When intermetallic ZrAuAg<sub>4</sub> [P6/mmm, hexagonal] is calculated with r²SCAN, the density is 10.95 g/cm³, the mean distance to the nearest neighbour is 2.758 Å, the lattice constant a is 4.772 Å, the lattice constant c is 5.533 Å and the mean distance from the Ag site to its 3 nearest neighbours is 2.755 Å. When intermetallic Ir<sub>7</sub>In [Fm-3m, cubic] is calculated with PET-OMat-S (machine-learned potential), the lowest optical phonon at the zone centre (negative if imaginary) is 78.60 cm⁻¹. We ran TASK on NaLi<sub>2</sub>BiCl<sub>6</sub> (sodium lithium bismuth chloride) [R3, rhombohedral] and found that its mean electron effective mass is 1.92 electron masses. We ran AM05 on Pd<sub>4</sub>Se (palladium selenide) [P-42<sub>1</sub>c, tetragonal] (+3.6% strain along the [001] axis, no transverse cell relaxation) and found that its density of states within about 0.2 eV of the Fermi level is 0.478 states/eV per atom, its energy relative to the unstrained cell is 11.30 meV/atom and its uniaxial stress, positive in tension is 6.254 GPa. When SrZrO3 [Imma] is calculated with LDA, the theoretical band gap is 3.52 eV. When HgAsP [R3m, rhombohedral] is calculated with r²SCAN (remark: doubtful), the mean electron effective mass is 0.25 electron masses. When Sr2FeO2F2 [I4/mmm] (-2.4% uniaxial strain along [110]) is calculated with r²SCAN, the volume is 14.5 Å³ per atom. We ran vdW-DF2 on intermetallic HfRuIrAl [F-43m, cubic] (+2% uniaxial deformation along [111]) and found that its lowest optical phonon at the zone centre (negative if imaginary) is 143.9 cm⁻¹. We ran MS0 on ordered Mg<sub>0.5</sub>Zn<sub>0.5</sub>S<sub>0.25</sub>Te<sub>0.75</sub> [Pmm2, orthorhombic] and found that its formation energy is -0.79 eV per atom. When Zr<sub>2</sub>TeSe<sub>6</sub> [C2/m, monoclinic] is calculated with GGA-PBEsol, the density is 5.639 g/cm³, the mean distance to the nearest neighbour is 2.688 Å, the lattice constant a is 13.86 Å, the lattice constant b is 3.793 Å, the lattice constant c is 9.044 Å and the β of the conventional cell is 103.9 °. When ZrVC [C2/m] is calculated with r²SCAN, the resistivity at 300 K is 35.8 μΩ cm. We ran r²SCAN on Mg<sub>2</sub>ZnC<sub>3</sub>N<sub>6</sub> [C2/m, monoclinic] (remark: doubtful: two programs disagree under PBEsol) and found that its mean lattice thermal conductivity at 300 K with a single isotope of each element is 7.451 W/(m K). We ran SOGGA11 on intermetallic Ti<sub>2</sub>IrNi<sub>3</sub> [R-3m, rhombohedral] and found that its density of states within about 0.2 eV of the Fermi level is 1.369 states/eV per atom. We ran HSE on PdAu2Cu9 [P-3m1] and found that its theoretical band gap is 0.00 eV. When SrThBr<sub>6</sub> (strontium thorium bromide) [R-3, rhombohedral] (+2% isotropic strain within the (0001) plane) is calculated with B1WC, the theoretical band gap is 5.46 eV. When SnO (tin oxide) [Pca2<sub>1</sub>, orthorhombic] is calculated with LDA, the volume is 17.5 Å³ per atom. In experiments on SnO (P4/nmm), the volume is 17.46 Å³/atom (diffraction). We ran HISS on CuNb<sub>3</sub>O<sub>8</sub> (copper niobium oxide) [C2/c, monoclinic] and found that its theoretical band gap is 2.48 eV. As measured, CuNb3O8 (P21/c) has a band gap of 1.3 eV (300 K). When HfTe (hafnium telluride) [Pnma, orthorhombic] is calculated with HISS, the volume is 23.6 Å³ per atom. We ran mBEEF on thortveitite (Sc<sub>2</sub>Si<sub>2</sub>O<sub>7</sub>) and found that its volume is 11.7 Å³ per atom. Experimentally, it has a volume of 11.47 Å³/atom (diffraction). When ordered Sr<sub>0.5</sub>Ca<sub>1.5</sub>Si<sub>0.5</sub>Ge<sub>0.5</sub>O<sub>4</sub> [C2, monoclinic] is calculated with HSE, the volume is 14.1 Å³ per atom. When KNbTe2 [P63/mmc] is calculated with r²SCAN, the formation energy is -0.79 eV per atom. When Te<sub>4</sub>As<sub>3</sub>PI<sub>4</sub> [P3m1, trigonal] (+2.4% strain along the [1-100] axis, no transverse cell relaxation) is calculated with rVV10 (remark: without LO-TO splitting), the highest zone-center phonon frequency is 235 cm⁻¹. We ran HISS on In2SbS [P4/mmm] and found that its density of states within about 0.2 eV of the Fermi level is 0.244 states/eV per atom, its shear modulus (Hill average) is 34.41 GPa, its Young's modulus (Hill average) is 87.93 GPa, its elastic constant C11 is 115.5 GPa, its elastic constant C12 is 63.42 GPa and its elastic constant C13 is 28.47 GPa. We ran r²SCAN+D3(BJ)-ATM on Cs2SiS3 [C2/m] and found that its theoretical band gap is 3.41 eV.